Simulation summary

* tetragonal CoNi4Si10 (space group I4/m, no. 87): PET-OMat-S (machine-learned potential) E_f -0.4 eV/atom
* cubic NbWMoNi (space group F-43m, no. 216): PW91 computed bandgap energy 0.0 eV
* cubic barium fluoride (space group Fm-3m, no. 225), same cell size and shape as SrF2: DFT (PBE) static relative permittivity 6; vs lab value: unstrained BaF2 (fluorite, Fm-3m): static permittivity = 7.32 (298 K)
* tetragonal Cs2AuInBr6 (space group I4/mmm, no. 139): DFT (r2SCAN) computed bandgap energy 1.3 eV
* L12 Pd3Au, biaxial ε_∥ = -2%, (110) plane: DFT (PBEsol) wavenumber of the lowest-lying optical phonon at the Brillouin zone centre (negative if imaginary) 129.5 cm⁻¹
* cubic perovskite PTO: HSEsol computed bandgap energy 2.7 eV
* SrZn2Ge2 (space group I4/mmm), at 1.5 GPa: DFT (r2SCAN) length of lattice vector a 4.354 Å, unit-cell edge length c 10.47 Å, theoretical density 6.085 g/cm³, nearest-neighbor distance averaged over all atoms 2.699 Å, shortest Zn–neighbor distance in the first coordination shell 2.566 Å, distance from Zn to its farthest first-shell neighbor 2.566 Å; vs lab value: SrZn2Ge2 (I4/mmm) at ambient pressure: a = 4.37, c = 10.61 Å
* trigonal PbSbAsO6 (space group P-31c, no. 163), biaxial ε_∥ = +1.2%, (0001) plane: MACE-MPA-0 (machine-learned potential) elastic strain energy 3.557 meV atom⁻¹, mean in-plane stress (negative in compression) 3.298 GPa
* monoclinic MgCd6O7 (space group C2/m, no. 12): MACE-MPA-0 (machine-learned potential) bulk modulus B 123 GPa
* monoclinic ordered Si0.375Ge0.625 (space group Pm, no. 6): DFT (PBEsol) length of lattice vector a 6.819 Å, lattice constant b 3.948 Å, unit-cell edge length c 12.94 Å, theoretical density 4.265 g/cm³, nearest-neighbor distance averaged over all atoms 2.401 Å, β (conventional cell) 90.02 °
* monoclinic Co3Pd (space group C2/m, no. 12): MEAM (force field) (remark: without LO-TO splitting) top zone-centre optical mode 324 cm⁻¹
* orthorhombic vanadium(III) oxide chloride (space group Pmmn, no. 59), biaxial ε_∥ = +0.75%, (001) plane: rVV10 total magnetic moment per atom 0.7 Bohr magnetons per atom